Computed values

Task: estimate the HSE06 result for Ca on the Mg site (Ca_Mg) in MgTiF6 in Fm-3m (1 in 8) (remark: doubtful: it includes the strain energy of another functional's geometry).
Answer: substitutional energy -0.8 eV

Task: estimate the r²SCAN result for Na substituting for Cu in delafossite CuInO2 in R-3m (1 in 13).
Answer: a 3.306 Å, unit cell dimension c 17.46 Å, average of the 2 shortest interatomic distances from the doping site 2.074 Å and lattice volume change on a per-atom basis 0.724 %

Q: What does SG4 give for the Ti6GeSi2 (10-10) surface in P-62m (5.9 Å film)?
A: The density of states within about 0.2 eV of the Fermi energy is 1.674 states/eV per atom.

Task: estimate the PET-MAD-S 1.6 (machine-learned potential) result for the neutral Rh vacancy (V_Rh) (site 1 of 2) in BaRh3Ge2 in Imma (36-atom cell, from the pure elements).
Answer: formation energy 1.5 eV

Task: estimate the HSE06+D3 result for a free-standing 2D crystal of InSbSe3 in P3m1 (2 layers) (remark: doubtful).
Answer: electron affinity 4.3 eV

Q: What does HSE06 give for the Mg5Zn4 (100) surface in I4/mmm (13.1 Å film) (remark: doubtful: it includes the strain energy of another functional's geometry)?
A: The γ_surf is 0.7 J m-2.

Task: estimate the HSE06 result for Rh2In2Sn in P-3m1.
Answer: calculated bandgap energy 0.0 eV

Q: What does PET-OMat-S (machine-learned potential) give for the ScInZnSe3 (010) surface in P21/m (7.7 Å film)?
A: The γ_surf is 0.4 J m-2.

Task: estimate the HISS result for the K2LiScCl6 (100) surface in I4/m (10.3 Å film).
Answer: calculated minimum direct band gap 5.686 eV

Q: What does PBEsol give for RbHg in P-1?
A: The density of states within about 0.4 eV of the Fermi energy is 0.546 states/eV per atom.

As measured, LaYO3 (Pnma) has a = 6.086, b = 8.511, c = 5.89 Å (powder, diffraction, on the paper's own axes).
Q: What does PBEsol give for orthorhombic LaYO3?
A: The crystal density is 6.133 g/cm3, the avg. NN distance rNN is 2.261 Å, the a is 6.041 Å, the b is 8.467 Å, the unit cell dimension c is 5.840 Å and the average distance between Y and its 6 nearest neighbours is 2.250 Å.

Q: What does LAK give for neutral O in an interstitial position (O_i) in SnGe4SiN8 in F-43m (28-atom cell, from the pure elements) (remark: doubtful: it includes the strain energy of another functional's geometry)?
A: The formation energy is 0.8 eV.

Q: What does HSEsol give for N on the O site (N_O) in a sheet of TeO3 (1 in 24)?
A: The calculated width of the largest electronic gap close to EF is 3.032 eV, the calculated highest occupied to lowest unoccupied eigenvalue gap is 3.032 eV, the net μ_spin per cell is 1 μ_B and the highest spin moment of any atom is 0.795 μ_B.

Measurements on undoped ZnTe (F-43m) find a band gap of 2.26 eV.
Task: estimate the HSE06 result for Ta on the Zn site (Ta_Zn) in ZnTe in P6422 (1 in 12).
Answer: calculated width of the largest electronic gap close to EF 0.628 eV and calculated highest occupied to lowest unoccupied eigenvalue gap 0.628 eV

Task: estimate the r²SCAN result for Mg5YPt in Cmcm.
Answer: density of states within about 0.4 eV of the Fermi energy 0.452 states/eV per atom

Q: What does PBEsol give for CsTlSe2 in I4/mcm?
A: The formation enthalpy is -0.7 eV/atom.